{"compound": "Cu6NSi2", "space_group": "Fm-3m", "method": "DFT (PBEsol)", "atomic volume [A^3/atom]": 11.6}
{"compound": "Cu2MgRh", "space_group": "P4/mmm", "method": "PET-OMat-S (machine-learned potential)", "atomic volume [A^3/atom]": 13.6}
{"compound": "CaF2", "space_group": "Fm-3m", "system": "-2% uniaxial strain along [110]", "method": "WC", "atomic volume [A^3/atom]": 13.2, "expt.": "unstrained CaF2 (Fm-3m): volume 13.59 Å³/atom (diffraction)"}
{"compound": "Al8CoFeHf2", "space_group": "I4/mmm", "method": "HISS", "atomic volume [A^3/atom]": 15.3}
{"compound": "PbRaSe2", "space_group": "R-3m", "method": "rSCAN", "atomic volume [A^3/atom]": 34.6}
{"compound": "Nb2Pt3Zn", "space_group": "P4/mmm", "method": "r2SCAN meta-GGA", "atomic volume [A^3/atom]": 15.5}
{"compound": "SnSi3", "space_group": "Imm2", "method": "r2SCAN meta-GGA", "atomic volume [A^3/atom]": 23.4}
{"compound": "LiSiSr", "space_group": "P63/mmc", "method": "r2SCAN-L", "atomic volume [A^3/atom]": 24.7}
{"compound": "HgO6RuSr2", "space_group": "C2/m", "method": "r2SCAN meta-GGA", "atomic volume [A^3/atom]": 13.9}
{"compound": "MgNi2Y2", "space_group": "Immm", "system": "1.5 GPa", "method": "PET-OMat-S (machine-learned potential)", "atomic volume [A^3/atom]": 19.6}
{"compound": "AsCd2Sb3SiSn", "space_group": "P1", "method": "r2SCAN meta-GGA", "atomic volume [A^3/atom]": 30.9}
{"compound": "AsPb4Sb3Sr2", "space_group": "Cm", "method": "DFT (PBEsol)", "atomic volume [A^3/atom]": 32.7}
{"compound": "MgPbS3Sn", "space_group": "Imm2", "method": "r2SCAN meta-GGA", "atomic volume [A^3/atom]": 23.3}
{"compound": "Pb2S3Sr", "space_group": "P-3m1", "method": "DFT-LDA", "atomic volume [A^3/atom]": 25.5}
{"compound": "InSb3SeTe5", "space_group": "R3m", "method": "r2SCAN+D3(BJ)-ATM", "atomic volume [A^3/atom]": 31.6}
{"compound": "In2S", "space_group": "Cmcm", "method": "DFT (PBEsol)", "atomic volume [A^3/atom]": 23.9}
{"compound": "Br4O4Sc3V", "space_group": "Fmm2", "system": "1.5 GPa", "method": "CHGNet 0.3.0+D3(BJ) (machine-learned potential)", "atomic volume [A^3/atom]": 19.1}
{"compound": "CLiNS", "space_group": "R3m", "method": "r2SCAN meta-GGA", "atomic volume [A^3/atom]": 20.4}
{"compound": "Ca6Ni3PdRh2", "space_group": "Immm", "method": "DFT (PBEsol)", "atomic volume [A^3/atom]": 19.3}
{"compound": "Ta4Mo", "space_group": "R-3m", "system": "+2.25% uniaxial strain along [11-20]", "method": "r2SCAN meta-GGA", "atomic volume [A^3/atom]": 17.6}
{"compound": "As2B3Sb", "space_group": "Imm2", "method": "r2SCAN meta-GGA", "atomic volume [A^3/atom]": 15.1}
{"compound": "Nb3Rh", "space_group": "Pm-3n", "method": "DFT-LDA", "atomic volume [A^3/atom]": 16.3, "expt.": "volume 16.73 Å³/atom (diffraction)"}
{"compound": "CsF5Sr2", "space_group": "I4/mmm", "method": "rev-vdW-DF2", "atomic volume [A^3/atom]": 19.9}
{"compound": "CoMn2Sn", "space_group": "F-43m", "system": "biaxial ε_∥ = +1%, (111) plane", "method": "MS-PBEl", "atomic volume [A^3/atom]": 15.0}
{"compound": "GeO4Si", "space_group": "P1", "system": "biaxial ε_∥ = +1%, (100) plane", "method": "rigid-ion Morse (force field)", "atomic volume [A^3/atom]": 13.6}
{"compound": "Au2Cu3", "space_group": "I4/mmm", "system": "3 GPa", "method": "r2SCAN meta-GGA", "atomic volume [A^3/atom]": 13.7}
{"compound": "C5Si3Zr2", "space_group": "Imm2", "method": "DFT (PBEsol)", "atomic volume [A^3/atom]": 11.4}
{"compound": "PdIn", "space_group": "P6/mmm", "method": "r2SCAN meta-GGA", "atomic volume [A^3/atom]": 20.3}
{"compound": "SrAuIn2Ge", "space_group": "I4mm", "system": "-0.5% uniaxial strain along [110]", "method": "r2SCAN meta-GGA", "atomic volume [A^3/atom]": 24.6}
{"compound": "Ga3HfNb2Ni6", "space_group": "Immm", "method": "SevenNet-l3i5 (machine-learned potential)", "atomic volume [A^3/atom]": 13.7}
{"compound": "InP2Sb2Tl3", "space_group": "C2", "method": "HSE06 hybrid DFT", "atomic volume [A^3/atom]": 31.4}
{"compound": "Ge3Sn", "space_group": "P-4m2", "method": "r2SCAN meta-GGA", "atomic volume [A^3/atom]": 25.8}